When Zr2S3Se (space group Pmn21, orthorhombic) is calculated with rVV10 (remark: without LO-TO splitting), the highest zone-center phonon is 320 cm⁻¹.
We ran r2SCAN+rVV10 on Cr at the Al position (Cr_{Al}) in delafossite copper aluminum oxide (space group R-3m, rhombohedral) (sublattice concentration 1/16) and found that its net spin moment of the cell is 3 μB and its largest spin moment on one atom is 2.553 μB.
When the (10-11) face of Mn2Te3 (space group P63/mcm, hexagonal) (4.0-Å-thick slab) is calculated with DFT-PBEsol, the density of states within about 0.2 eV of the Fermi level is 0.610 states/eV per atom, the spin polarisation near the Fermi level is 14.19 % and the largest spin moment on one atom is 3.261 μB.
When Ti2GaN MAX phase is calculated with rev-vdW-DF2, the density of states within about 0.4 eV of the Fermi level is 0.444 states/eV per atom.
We ran DFT-HSE06 on Fe at the Mo position (Fe_{Mo}) (next to 2 S and 4 Se) in a sheet of NbMo3S4Se4 (11.1% Fe-doped) and found that its work function is 5.59 eV.
We ran MACE-MPA-0 (machine-learned potential) on W substituting for Nb (site 1 of 5) in Nb14ZnSn (space group P4/mmm) (1 in 28) and found that its substitution energy is -0.30 eV.
We ran DFT-PBEsol on Hf5NbIn2 (space group I4/mmm, tetragonal) and found that its volume is 21.0 Å³ per atom.
We ran r2SCAN+SOC on the (11-20) face of BaSrPt2Ga2 (space group P-3m1, trigonal) (6.5-Å-thick slab) and found that its density of states within about 0.2 eV of the Fermi level is 0.503 states/eV per atom.
When Sn substituting for Ga (14-fold site) in YPd4Ga8 (space group I4/mmm) (12.5% Sn) is calculated with DFT-r2SCAN, the lattice constant c is 5.580 Å, the mean distance from the doped site to its 14 nearest neighbours is 3.053 Å and the change in volume per atom is 3.569 %.
We ran DFT-PBEsol on TiSnS4 (space group P21/c, monoclinic) and found that its lowest optical phonon at the zone centre (negative if imaginary) is 61.27 cm⁻¹.
When H at the N position (H_{N}) (next to 3 Hf and 3 Zr) in Hf2ZrN2 (space group R3m, rhombohedral) (sublattice concentration 1/14) is calculated with DFT-r2SCAN, the lattice constant a is 3.222 Å, the lattice constant c is 23.40 Å, the mean distance from the doped site to its 6 nearest neighbours is 2.333 Å and the change in volume per atom is 0.002 %.
We ran DFT-PBEsol on the (001) surface of IrBiSe (space group P213) (6.3 Å film) and found that its electron affinity is 4.29 eV.
In the lab, YMoB4 (Pbam) shows a = 6.038, b = 11.672, c = 3.617 Å (X-ray diffraction, on the paper's own axes). When YMoB4 (space group Pbam, orthorhombic) is calculated with DFT-r2SCAN, the lattice constant a is 6.027 Å, the lattice constant b is 11.64 Å and the lattice constant c is 3.622 Å.
When Ag4In19Pb (space group Cm, monoclinic) is calculated with DFT-r2SCAN, the density of states within about 0.4 eV of the Fermi level is 0.410 states/eV per atom.
When Ba2Sr2S3O (space group I4/mmm, tetragonal) is calculated with DFT-r2SCAN, the electron effective mass is 0.45 electron masses.
When SrPt4Ga2 (space group P42/mnm, tetragonal) is calculated with DFT-PBEsol, the elastic constant C33 is 255.0 GPa, the elastic constant C44 is 68.08 GPa, the Poisson's ratio (Hill average) is 0.331, the longitudinal speed of sound in a polycrystal is 4.187 km/s, the transverse speed of sound in a polycrystal is 2.106 km/s and the elastic Debye temperature is 271.3 K.